{"compound": "Mg₂HfZrRh₂Ga₂", "space_group": "Fmm2", "method": "hybrid DFT (HSE06)", "calculated band gap E_g [eV]": 0.00}
{"compound": "Pb₂HgSeTe₂", "space_group": "Imm2", "method": "hybrid DFT (HSE06)", "calculated band gap E_g [eV]": 0.00}
{"compound": "intermetallic Co₅CuTi₆", "space_group": "Cmmm", "system": "+2% (100) biaxial strain", "method": "DFT (r2SCAN)", "calculated band gap E_g [eV]": 0.00}
{"compound": "intermetallic Rh₃Pt₅", "space_group": "I-4m2", "method": "RPA@r2SCAN", "enthalpy of formation [eV/atom]": -0.03}
{"compound": "C₁₂H₁₆Cl₂AuN₄O₂", "space_group": "P-1", "system": "+0.8% (001) biaxial strain", "method": "rVV10", "mean atomic volume [Å^3/atom]": 10.1}
{"compound": "BaZnSb2", "space_group": "P4/nmm", "system": "+2.4% biaxial strain in the (001) plane", "method": "DFT (r2SCAN)", "mean atomic volume [Å^3/atom]": 31.2}
{"compound": "cesium potassium yttrium bromide Cs₂KYBr₆", "space_group": "Fm-3m", "method": "hybrid DFT (HSE06)", "mean atomic volume [Å^3/atom]": 41.7}
{"compound": "chalcopyrite silver gallium disulfide", "space_group": "I-42d", "system": "-0.8% (100) biaxial strain", "method": "hybrid DFT (HSE06)", "unit cell dimension c [Å]": 10.37, "D_calc [g cm⁻³]": 4.651, "average nearest-neighbor distance [Å]": 2.354, "shortest Ag–neighbor distance in the first coordination shell [Å]": 2.562, "longest Ag bond length in the first coordination shell [Å]": 2.565, "strain component in the direction normal to (100) [%]": 1.030, "measured": "unstrained AgGaS2 (I-42d): c = 10.28 Å; unstrained AgGaS2 (chalcopyrite, I-42d): density = 4.7 g/cm³ (298 K)"}
{"compound": "SrRuO₃ (monostrontium ruthenate)", "space_group": "Imma", "system": "-1% (010) biaxial strain", "method": "DFT (PBEsol)", "DOS near E_F (about ±0.2 eV) [states/eV per atom]": 0.519, "electron spin polarization in an energy window around E_F [%]": -17.40, "maximum atom-resolved spin moment [Bohr magnetons]": 1.173, "strain energy [meV/atom]": 3.124, "avg. in-plane stress (+ = tension) [GPa]": -3.870, "measured": "SrRuO3 (Pnma): ordered moment = 1.4 μB (for Ru, at a low temperature, by neutron diffraction, on a powder)"}
{"compound": "Sr₂AuO₂I", "space_group": "R-3m", "method": "vdW-DF", "remark": "doubtful", "m_h* (harmonic average over directions) [mₑ]": 6.707}
{"compound": "CO₂ (carbon dioxide)", "space_group": "P4₂/mnm", "system": "pressurized to 2 GPa", "method": "DFT (LDA)", "mean atomic volume [Å^3/atom]": 10.9, "measured": "CO2 (Pa-3) at ambient pressure: volume = 14.82 Å³/atom (150 K, diffraction)"}
{"compound": "In₄Ga₂P₃As₃", "space_group": "P-4m2", "method": "DFT (r2SCAN)", "average electron effective mass [mₑ]": 0.05}
{"compound": "intermetallic CoCu₅", "space_group": "Cmmm", "system": "pressurized to 5 GPa", "method": "DFT (PBEsol)", "lattice constant a [Å]": 3.547, "cell length b [Å]": 10.48, "unit cell dimension c [Å]": 3.509, "D_calc [g cm⁻³]": 9.587, "average nearest-neighbor distance [Å]": 2.470, "average nearest-neighbor distance at the 12-coordinate Co site [Å]": 2.483}
{"compound": "intermetallic Cu₃NiAl₆", "space_group": "Amm2", "method": "DFT (PBEsol)", "D_calc [g cm⁻³]": 5.068, "average nearest-neighbor distance [Å]": 2.556, "lattice constant a [Å]": 3.890, "cell length b [Å]": 3.893, "unit cell dimension c [Å]": 17.79, "average nearest-neighbor distance at the 14-coordinate Cu site [Å]": 2.775}
{"compound": "Mg2Cu2PAs", "space_group": "P-6m2", "method": "DFT (LDA)", "DOS near E_F (about ±0.2 eV) [states/eV per atom]": 0.116}
{"compound": "Sb₅Ga₂P₆As", "space_group": "R3m", "system": "with the lattice vectors of In₅Ga₂P₆As", "method": "DFT (PBEsol)", "average nearest-neighbor distance [Å]": 2.608, "average nearest-neighbor distance at the 4-coordinate Sb site [Å]": 2.703}
{"compound": "CrGaB₂O₆", "space_group": "R-3", "system": "+0.75% uniaxial strain parallel to [0001]", "method": "DFT (PBEsol)", "maximum atom-resolved spin moment [Bohr magnetons]": 2.806, "magnetocrystalline anisotropy energy (positive for an easy axis) [meV/atom]": -0.008, "uniaxial magnetocrystalline anisotropy constant K_u (positive for easy axis) [MJ/m³]": -0.148, "m_L (most magnetic element) [Bohr magnetons]": -0.031, "strain energy [meV/atom]": 0.261, "uniaxial stress (+ tensile, − compressive) [GPa]": 1.587}
{"compound": "cadmium tin oxide Cd₄SnO₅", "space_group": "I4", "method": "DFT (PBEsol)", "mean atomic volume [Å^3/atom]": 13.5}
{"compound": "CuFeBr₂I₂", "space_group": "P1", "system": "-2% (010) biaxial strain", "method": "hybrid DFT (HSE06)", "mean atomic volume [Å^3/atom]": 35.9}
{"compound": "Ba₂Ag₂Te₂Se", "space_group": "C2/m", "method": "OFR2", "enthalpy of formation [eV/atom]": -1.18}
{"compound": "Ag₂InSbSe₄", "space_group": "Cccm", "method": "DFT (r2SCAN)", "D_calc [g cm⁻³]": 6.890, "average nearest-neighbor distance [Å]": 2.805, "lattice constant a [Å]": 8.020, "cell length b [Å]": 11.44, "unit cell dimension c [Å]": 8.071}
{"compound": "yttrium nickel aluminum germanide Y₂Ni₄AlGe₃", "space_group": "P-4m2", "method": "SevenNet-0 (machine-learned potential)", "second-order elastic constant C44 [GPa]": 35.94, "ν (Hill average)": 0.380, "longitudinal wave velocity of the polycrystalline aggregate [km s⁻¹]": 4.774, "polycrystalline shear wave velocity [km s⁻¹]": 2.103, "Debye temperature derived from elastic moduli [K]": 280.4}
{"compound": "MnB₂ (manganese diboride)", "space_group": "P6/mmm", "system": "+2.4% uniaxial strain parallel to [0001]", "method": "PBEsol+DMFT", "calculated band gap E_g [eV]": 0.00, "measured": "unstrained MnB2 (P6/mmm): band gap = 0 eV (a metal, no gap)"}
{"compound": "Ni₂GeO₄ (nickel orthogermanate)", "space_group": "Fd-3m", "method": "r2SCANh", "net magnetization [μ_B/atom]": 0.57}